1. B1 AgCl: r2SCAN+rVV10 average volume per atom 21 Å3/atom [experiment: volume = 21.33 Å³/atom (diffraction)]
2. Cu2Ga2SeS3 (C2): r²SCAN average volume per atom 19 Å3/atom